Formula	Space group	Case	Method	Remark	Result	measured
trigonal MgAgFeF6	No. 150	-	PBE+U	-	lattice constant a 9.178 Å; lattice constant c 4.922 Å	-
low kalsilite (KAlSiO4)	-	-2% biaxial strain in the (11-20) plane	optB88-vdW	-	electron effective mass 0.49 m_e	-
monoclinic Pt2Pd2GeSi3	No. 6	-2% biaxial strain in the (001) plane	PBEsol	-	longest distance from Pt to its first shell of neighbours 2.920 Å; strain normal to the (001) plane 2.115 %	-
NaTl-type LiGa	-	-	SevenNet-l3i5 (machine-learned potential)	without LO-TO splitting	highest zone-center phonon 336 cm-1	-
rhombohedral MgCdS2	No. 166	-0.75% biaxial strain in the (0001) plane	PBEsol	-	hole mass (harmonic mean over directions) 0.712 m_e	-
orthorhombic Na2Si2O5	No. 37	-0.5% biaxial strain in the (001) plane	r²SCAN	-	volume 14 Å³/atom	unstrained Na2Si2O5 (P21/c): volume = 13.09 Å³/atom (diffraction)
orthorhombic BiOBr	No. 62	+2.25% biaxial strain in the (001) plane, other dimensions held	r²SCAN	-	static dielectric constant 30	-
orthorhombic NbMnB	No. 69	-	r²SCAN	doubtful: it includes the strain energy of another functional's geometry	formation energy -0.2 eV/atom	-
Ba3SrCo4O12	Pm	no spin	PBEsol	-	energy relative to the ferromagnetic start 108.1 meV per Co atom	-
orthorhombic ZnSnN2	No. 29	-	PBE	-	density 6.260 g/cm³; mean distance to the nearest neighbour 2.049 Å; lattice constant a 5.900 Å; lattice constant b 6.870 Å; lattice constant c 5.552 Å	-
tetragonal Ga2PSb	No. 115	P-4m2 order with 17% unlike pairs	PBEsol	doubtful: the gap is so narrow that the bands may be crossed or inverted	computed band gap 0.1 eV	-
trigonal TiO2	No. 152	+1% uniaxial strain along [11-20], other dimensions held	PBE+U	doubtful	hole mass (harmonic mean over directions) 1.732 m_e	unstrained TiO2 (anatase, I41/amd): hole mass = 0.8 m_e